Calculated properties

With band alignment in G0W0 (on r²SCAN's bands), we obtain for the (0001) surface of Bi2SF4 (space group P-3m1) (remark: about 1.8 eV less on a face of like energy) an ionisation energy by G0W0 of 9.78 eV and an electron affinity by G0W0 at the most stable face of 6.42 eV. With the study of adsorption in HSE06 (starting from r²SCAN's structures), we obtain for a (0001)-oriented surface of Ba<sub>10</sub>Ni<sub>5</sub>Ta<sub>4</sub>O<sub>30</sub> (space group No. 166) (slab: large) an adsorption energy of OH by HSE06 of 2.19 eV. With r²SCANh, we obtain for ilmenite-type NaBiO<sub>3</sub> a volume of 14.2 Å³ per atom. In the lab, it shows a volume of 14.30 Å³/atom (diffraction). With r²SCAN, we obtain for Ru<sub>2</sub>TaIn (space group No. 225) (elements: metals) an energy of the cheapest swap of two unlike atoms of 0.66 eV. With HSE06, we obtain for BaMg<sub>2</sub>P<sub>2</sub> (space group No. 62) a computed least direct gap of 1.88 eV and a density of 3.40 g/cm³. Calculations on WO<sub>3</sub> (space group No. 173) with r²SCAN (remark: no self-trapped carrier was found) yield an electron self-trapping energy of 0.00 eV. Calculations on C15 ZrCo2 (space group Fd-3m) with r²SCAN yield a net magnetic moment of 0.68 μB per atom. With r²SCAN, we obtain for W<sub>2</sub>Mn<sub>4</sub>Si<sub>5</sub> (space group No. 72) a computed band gap of 0.00 eV. With r²SCAN, we obtain for GdY7Si8O28 (space group P2) a density of 4.19 g/cm³, an energy above competing phases of 1 meV/atom and a cohesive energy of 6.90 eV/atom. With r²SCAN, we obtain for He<sub>i</sub> in Pd<sub>3</sub>Ge (space group No. 62) (remark: in a cell of 16 atoms) a binding energy of one added He atom of -2.51 eV and a volume that one added He atom takes up of 9.6 Å³. With r²SCAN, we obtain for the (011) surface of Cs4BaCaH8 (space group Cmmm) a surface energy of 0.23 J/m². Calculations on Rb<sub>2</sub>Si<sub>4</sub>O<sub>9</sub> (space group No. 176) with r²SCAN (remark: without LO-TO splitting) yield a highest zone-center phonon frequency of 1207 cm⁻¹.